[DFT-HSE06] chalcopyrite MgSiP2, ε_[110] = -4.5%, uniaxial: calculated direct gap E_g,dir = 2.115 eV, hole effective mass m_h* harmonically averaged over directions = 0.439 m₀, elastic strain energy = 12.46 meV atom⁻¹, uniaxial stress (tension positive) = -4.303 GPa [experiment: unstrained MgSiP2 (chalcopyrite, I-42d): band gap 2.34 eV (UV-vis-NIR transmittance)]
[MACE-MPA-0 (machine-learned potential)] V2MoAl intermetallic (P4_2/mmc), ε_[110] = -0.5%, uniaxial: elastic strain energy = 0.193 meV atom⁻¹, uniaxial stress (tension positive) = -0.832 GPa
[DFT-PBEsol] Li3SbS4 (I4/mmm), at 4.5 GPa: atomic volume = 16 Å³/atom
[PET-OMat-S (machine-learned potential)] Fe3ZnGe2 (P6/mmm): bulk modulus K = 123 GPa
[DFT-r2SCAN] GdMnRuGe2 (I-4m2): net magnetization = 0.8 Bohr magnetons per atom
[r2SCAN+rVV10] TaCoSi (tantalum cobalt silicide) (F-43m): atomic volume = 15 Å³/atom
[DSH] NaP3O8 (C2/m), ε_[001] = -2%, uniaxial: calculated direct gap E_g,dir = 9.598 eV
[GW (G0W0 from r2SCAN)] orthorhombic PbF2: calculated direct gap E_g,dir = 6.650 eV [experiment: PbF2 (CaF2 type, Fm-3m): band gap 5.0 eV (approximate)]
[DFT (LDA)] Pb2Sn2S3Te (Pmm2) (remark: doubtful: it includes the strain energy of another functional's geometry): ΔE_f = -0.4 eV per atom
[OFR2] Ti4NiAg (P4/mmm) (remark: doubtful: it includes the strain energy of another functional's geometry): ΔE_f = -0.2 eV per atom
[r2SCAN+D3(BJ)] CAtN (R3m), on the lattice of CIN: calculated E_g = 3.9 eV
[DFT-PBEsol] YI3 (yttrium iodide), ultrathin sheet: electron affinity = 3.8 eV
[r2SCAN+D3(BJ)] HfSnSe4 (C2/m): ΔE_f = -0.9 eV per atom
[RS-DDH] Li2ZnBr2I2 (P1): calculated direct gap E_g,dir = 5.662 eV
[DFT-r2SCAN] Nb3VAs4Te4 (C2), P = 8 GPa: DOS within ~0.4 eV of E_F = 0.498 states/eV per atom, spin polarization near the Fermi level = 28.78 %, largest local magnetic moment (spin contribution) = 1.839 Bohr magnetons
[DFT-r2SCAN] Co3Pt2PdNi2 intermetallic (Pmmm): net magnetization = 1.1 Bohr magnetons per atom
[PET-OMAD-S (machine-learned potential)] CuIn6Sb2 (copper indium antimonide) (P-62m), P-62m ordered phase, 50% dissimilar pairs: atomic volume = 25 Å³/atom
[DFT-PBEsol] BaTiSe3 (barium titanium selenide) (P3m1) (remark: without LO-TO splitting): maximum zone-center phonon frequency (no LO-TO splitting) = 295 1/cm
[DFT-HSE06] W3Co3Pt2 intermetallic (Pmm2) (remark: doubtful: it includes the strain energy of another functional's geometry): ΔE_f = 0.0 eV per atom
[SG4] Ni3Si4 (nickel silicide) (C2/m), biaxially strained by +2.4% in the (010) plane, cell otherwise fixed: DOS within ~0.2 eV of E_F = 0.341 states/eV per atom
[GLLB-SC] PbSiCl6 (Fm-3m): average electron effective mass = 0.38 m₀
[DFT-r2SCAN] AuAs3O8 (C2/m): atomic volume = 14 Å³/atom
[DFT-r2SCAN] Sr3HfTiO7 (strontium hafnium titanium oxide) (I4mm), (110)-plane biaxial strain: +2.25%: elastic strain energy = 11.71 meV atom⁻¹, ⟨σ_∥⟩ (tension positive) = 5.992 GPa
[DFT-PBEsol] YScC3N6 (Cm): strong optical absorption onset E_onset at 10 μm⁻¹ = 3.113 eV, reflectance R at λ = 589 nm = 21.08 %, real refractive index (589 nm) = 2.698, extinction coefficient at 589 nm = 0.011, real refractive index (193 nm) = 2.021, extinction coefficient at 193 nm = 1.409